DFT results

Crystal; Space group; System; experiment; Functional; Result
Si₂CGe; R3m; aluminum replacing silicon (3-fold site), substituted fraction x = 1/14; -; DFT-PBEsol; "lattice parameter a 3.407 Å; cell parameter along the c axis 17.93 Å; average distance from the impurity site to the 3 nearest atoms 2.146 Å; per-atom volume change ΔV/V_0 2.461 %"
epsilon-Ti₂N; P4₂/mnm; -; a = 4.943, c = 3.036 Å (anti-rutile type, 298 K); DFT-PBE; "lattice parameter a 4.953 Å; cell parameter along the c axis 3.033 Å"
tetragonal scheelite BiVO4; I41/a; -; a = 5.147, c = 11.722 Å (tetragonal scheelite type); DFT (r2SCAN); "lattice parameter a 5.122 Å; cell parameter along the c axis 11.62 Å"
WP; I4₁md; -; -; DFT-PBEsol; "lattice parameter a 3.208 Å; cell parameter along the c axis 11.10 Å"
SnSi₅C₄Ge₂; P3m1; aluminum replacing silicon (site 4 of 5), substituted fraction x = 1/15; -; DFT-PBEsol; "lattice parameter a 3.358 Å; cell parameter along the c axis 17.46 Å; average distance from the impurity site to the 4 nearest atoms 2.108 Å; per-atom volume change ΔV/V_0 0.350 %"
α-BeO; -; -; a = 2.7, c = 4.384 Å (hexagonal), density 3.01 g/cm³ (wurtzite, X-ray density); DFT-PBEsol; "lattice parameter a 2.695 Å; cell parameter along the c axis 4.376 Å; calculated density 3.018 g/cm3; average nearest-neighbor distance ⟨d_NN⟩ 1.645 Å; closest atom–atom distance 1.645 Å"
cubic TiBaO₃; Pm3̄m; -; a = 4.01 Å (cubic perovskite), density 6.02 g/cm³ (cubic); DFT-PBEsol; "lattice parameter a 3.970 Å; calculated density 6.189 g/cm3; average nearest-neighbor distance ⟨d_NN⟩ 2.149 Å; mean nearest-neighbour (NN) distance of titanium for a coordination number of 6 1.985 Å"
C54 TiSi₂; -; -; a = 4.8, b = 8.27, c = 8.55 Å (quoted from Rosenkranz and Frommeyer, on the paper's own axes), density 4150 kg/m³ (orthorhombic); DFT-PBEsol; "lattice parameter a 4.764 Å; b 8.179 Å; cell parameter along the c axis 8.523 Å; calculated density 4.161 g/cm3; average nearest-neighbor distance ⟨d_NN⟩ 2.528 Å; closest atom–atom distance 2.521 Å"
PdNa₂C₂; P3̄m1; magnesium replacing sodium, (0001) biaxial strain ε_∥ = -1.2% (ordered-cell indexing), 1 of 12 sublattice sites; -; DFT-PBEsol; "lattice parameter a 4.405 Å; cell parameter along the c axis 5.210 Å; average distance from the impurity site to the 3 nearest atoms 2.360 Å; per-atom volume change ΔV/V_0 -0.281 %"
GaAlZnSe₄; I4̄; cadmium replacing gallium, substituted fraction x = 1/5; -; DFT (r2SCAN); "lattice parameter a 5.550 Å; cell parameter along the c axis 11.08 Å; average distance from the impurity site to the 4 nearest atoms 2.618 Å; per-atom volume change ΔV/V_0 0.659 %"
Sn₄S₃Se₅; P1; chlorine replacing sulfur (site 3 of 3), substituted fraction x = 1/6; -; PBE+D3(BJ); "lattice parameter a 3.809 Å; average distance from the impurity site to the 3 nearest atoms 2.788 Å"
Nb₂CIn MAX phase; P6₃/mmc; titanium replacing niobium, substituted fraction x = 1/16; -; DFT (r2SCAN); "lattice parameter a 3.180 Å; cell parameter along the c axis 14.41 Å; average distance from the impurity site to the 3 nearest atoms 2.138 Å; per-atom volume change ΔV/V_0 -0.386 %"
ThRhAl; P-62m; Zn substituting for Al, 11.1% Zn; -; DFT (r2SCAN); "lattice parameter a 7.158 Å; cell parameter along the c axis 4.159 Å; average distance from the impurity site to the 6 nearest atoms 2.810 Å; per-atom volume change ΔV/V_0 -0.221 %"
TiO₂ (anatase); -; nitrogen replacing oxygen, doped with 25% nitrogen and biaxially strained by +2.4% in the (001) plane; -; DFT-PBE; "lattice parameter a 3.894 Å; cell parameter along the c axis 9.498 Å; average distance from the impurity site to the 3 nearest atoms 1.992 Å; per-atom volume change ΔV/V_0 1.151 %"
ZnGeCS; I212121; Sb substituting for S, 1 in 8; -; DFT-PBEsol; "lattice parameter a 4.867 Å; b 4.995 Å; cell parameter along the c axis 10.38 Å; average distance from the impurity site to the 4 nearest atoms 2.557 Å; per-atom volume change ΔV/V_0 2.456 %"
VHfSi; P4/nmm; zirconium replacing hafnium, Zr doping level: 12.5%; -; DFT (r2SCAN); "lattice parameter a 3.649 Å; cell parameter along the c axis 7.155 Å; average distance from the impurity site to the 5 nearest atoms 2.733 Å; per-atom volume change ΔV/V_0 0.357 %"
Ga4Al2P5N; C2; Ge substituting for Ga (next to 1 N and 3 P), 25% Ge; -; DFT (r2SCAN); "lattice parameter a 5.370 Å; b 15.86 Å; cell parameter along the c axis 5.345 Å; per-atom volume change ΔV/V_0 2.909 %"
Te-I; -; antimony at a substitutional site, Sb doping level: 5.56%; -; PBE+D3(BJ); "lattice parameter a 4.417 Å; cell parameter along the c axis 5.627 Å; per-atom volume change ΔV/V_0 0.057 %"
C15 Ni₂Sc; -; -; a = 6.906 Å (diffraction); DFT-PBE; lattice parameter a 6.918 Å
W₂TiCN₂; P6̄m2; -; -; DFT-PBEsol; "lattice parameter a 2.866 Å; cell parameter along the c axis 8.368 Å; calculated density 12.71 g/cm3; average nearest-neighbor distance ⟨d_NN⟩ 2.153 Å; closest atom–atom distance 2.143 Å"
AlOs₂W; Fm3̄m; lead replacing aluminum, substituted fraction x = 1/8; -; DFT-PBE; "lattice parameter a 6.208 Å; average distance from the impurity site to the 8 nearest atoms 2.762 Å; per-atom volume change ΔV/V_0 2.290 %"
LuSc2N3; C2/m; Ba substituting for Lu, 1 in 5; -; DFT-PBE; "lattice parameter a 5.719 Å; b 9.949 Å; cell parameter along the c axis 3.302 Å; average distance from the impurity site to the 6 nearest atoms 2.544 Å; per-atom volume change ΔV/V_0 4.237 %"
cubic Ag2O; Pn-3m; N substituting for O, 1 in 8; -; DFT-PBEsol; "lattice parameter a 4.701 Å; average distance from the impurity site to the 4 nearest atoms 1.981 Å; per-atom volume change ΔV/V_0 -0.982 %"
Ni₃CoO₄; P2/m; copper replacing cobalt, substituted fraction x = 1/4; -; DFT-PBEsol; "lattice parameter a 5.081 Å; b 2.896 Å; cell parameter along the c axis 5.089 Å; average distance from the impurity site to the 6 nearest atoms 2.119 Å; per-atom volume change ΔV/V_0 0.190 %"